Computed values

1. BiSb (F-43m, cubic): HSE computed band-gap energy 0.00 eV
2. Eu3Ni6Ga2 (Im-3m, cubic): PBE+U volume per atom 17.1 Å³/atom
3. CoCuSb6 (Pmn2_1, orthorhombic), +3% axial strain in the [010] direction: PBE+D3(BJ) DOS within ~0.4 eV of E_F 0.510 states/eV per atom, E_strained − E_unstrained 2.843 meV atom⁻¹, σ_uniaxial (tensile > 0) 1.433 GPa
4. Pb3S2Se (P-3m1, trigonal), +1.5% axial strain in the [0001] direction: SevenNet-0 (machine-learned potential) (remark: without LO-TO splitting) ω_max(Γ) 220 cm-1
5. KAu3S2 (C2/m, monoclinic): PET-MAD-S 1.6 (machine-learned potential) formation energy from the elements -0.41 eV/atom
6. Fe3Pt2Co3 (P-4m2, tetragonal): LAK magnetic moment per atom 1.93 μB/atom
7. Hf4ZrSe10 (P-3m1, trigonal), (0001) biaxial strain, ε = -1.6%: SevenNet-l3i5+D3(BJ) (machine-learned potential) volume per atom 24.0 Å³/atom
8. zinc blende ZnS (F-43m, cubic): GW (G0W0@PBE) computed smallest direct gap 3.110 eV [measured: band gap 3.7 eV (zincblende, 300 K)]
9. B2 NiAl: WC DOS within ~0.2 eV of E_F 0.425 states/eV per atom, ⟨v_F⟩ 7.244 10⁵ m/s
10. AgNiAl2 (Pmm2, orthorhombic), at 16 GPa: DFT-LDA volume per atom 12.5 Å³/atom
11. WMoS2Se2 (P3m1, trigonal), +1.5% biaxial strain in (0001), no Poisson relaxation: PET-MAD-S 1.6+D3(BJ) (machine-learned potential) E_strained − E_unstrained 6.470 meV atom⁻¹, average in-plane normal stress (+ tensile, − compressive) 3.512 GPa
12. Ga-I: DFT-LDA (remark: without LO-TO splitting) ω_max(Γ) 244 cm-1 [measured: highest zone-centre phonon 246 cm⁻¹ (Raman scattering)]
13. CsCdI2Br (Pmmm), -1.2% uniaxial strain along [010]: PET-MAD-S 1.6 (machine-learned potential) volume per atom 38.7 Å³/atom
14. Tl3NbS2Se2 (Fmm2, orthorhombic), (001) biaxial strain, ε = -3.6%: r²SCAN computed smallest direct gap 1.530 eV
15. MgCdZn2S4 (P3m1), -2% biaxial strain in the (0001) plane: GGA-PBEsol (remark: without LO-TO splitting) ω_max(Γ) 391 cm-1
16. PbMnSe2 (I41/amd): HSE magnetic moment per atom 0.00 μB/atom